Simulation summary

## TiMoN in P3m1
PET-OMat-S (machine-learned potential) results
remark: without LO-TO splitting
highest optical phonon frequency at Γ: 577 cm^-1

## PtS in P42/mmc, at 10 GPa
PET-OMAD-S (machine-learned potential) results
remark: without LO-TO splitting
highest optical phonon frequency at Γ: 505 cm^-1

## Ga3Co in P4/mmm
PET-OMat-S (machine-learned potential) results
remark: without LO-TO splitting
highest optical phonon frequency at Γ: 213 cm^-1

## Al3CuCo in P3m1
EAM (force field) results
remark: without LO-TO splitting
highest optical phonon frequency at Γ: 319 cm^-1

## α-molybdenum diboride in P6/mmm, under 12 GPa
PBEsol results
remark: without LO-TO splitting
highest optical phonon frequency at Γ: 904 cm^-1

## LuRbTe2 in R-3m
PET-OMAD-S (machine-learned potential) results
remark: without LO-TO splitting
highest optical phonon frequency at Γ: 130 cm^-1

## ceria (CeO2) in Fm-3m
SevenNet-0 (machine-learned potential) results
remark: without LO-TO splitting
highest optical phonon frequency at Γ: 410 cm^-1
lab value: highest zone-centre phonon 465 cm⁻¹ (fluorite)

## cubic indium phosphide in F-43m, (111) biaxial strain, ε = +1%
PBEsol results
remark: without LO-TO splitting
highest optical phonon frequency at Γ: 292 cm^-1
lab value: unstrained InP (zinc blende, F-43m): highest zone-centre phonon 302 cm⁻¹ (confocal micro-Raman)

## HfV3CN3 in P4mm
PBEsol results
remark: without LO-TO splitting
highest optical phonon frequency at Γ: 683 cm^-1

## NaI in Fm-3m, at 1.5 GPa
PBEsol results
remark: without LO-TO splitting
highest optical phonon frequency at Γ: 146 cm^-1
lab value: NaI (Fm-3m): highest zone-centre phonon 115 cm⁻¹ (film, far-infrared transmission)

## B2 IrAl in Pm-3m, -1% biaxial strain in the (001) plane
r2SCAN results
remark: without LO-TO splitting
highest optical phonon frequency at Γ: 302 cm^-1

## B2 CuPd in Pm-3m, (001) biaxial strain, ε = +2.4%
MEAM (force field) results
remark: without LO-TO splitting
highest optical phonon frequency at Γ: 176 cm^-1